Calculated properties

L10 CoPt, uniaxial strain ε = -2% along [001]; r2SCAN meta-GGA; average volume per atom 13.2 Å³/atom [measured: unstrained CoPt (P4/mmm): volume = 13.34 Å³/atom (diffraction)]
V2W2CN (I-4m2), on the lattice of Ti2W2CN; HSE06 hybrid DFT; calculated E_gap 0.00 eV
trigonal Be2HgZnTe4 (P3m1, #156); r2SCAN meta-GGA; hole effective mass mh* harmonically averaged over directions 0.303 m_e
monoclinic Tl3TeBr (C2/m, #12), (100) plane strained biaxially by +3%; WC; calculated E_gap 0.29 eV
tetragonal ZrTiAg (I4mm, #107), uniaxial strain ε = +1% along [100]; EAM (force field); E(ε) − E(0) 0.309 meV atom⁻¹; uniaxial stress (tension positive) 0.478 GPa
trigonal TiMoS3Te (P3m1, #156); r2SCAN+rVV10; average DOS within approximately ±0.2 eV of the Fermi level 0.419 states/eV per atom; maximum local spin moment 0.079 Bohr magnetons; DOS spin polarization near EF 29.06 %
rutile germanium oxide (P4_2/mnm, #136); DFT-LDA; calculated minimum direct band gap 1.579 eV [measured: band gap = 4.68 eV (rutile)]
trigonal CdHgZn6Se8 (P3m1, #156), with the lattice vectors of CdHgZn6S8; DFT-LDA; calculated E_gap 0.54 eV
rhombohedral NiGaF6 (R-3, #148); CHGNet 0.3.0 (machine-learned potential); K0 41 GPa
rhombohedral iridium (Ir) (R-3m, #166); RPA@r2SCAN; energy relative to the face-centred cubic (fcc) structure 46.24 meV atom⁻¹
cristobalite-type BAsO4 (I-4), +2.4% biaxial strain in the (110) plane, other dimensions held; HLE16; calculated E_gap 4.94 eV
tetragonal Cu2PtIn (I4/mmm, #139); SCAN; calculated E_gap 0.00 eV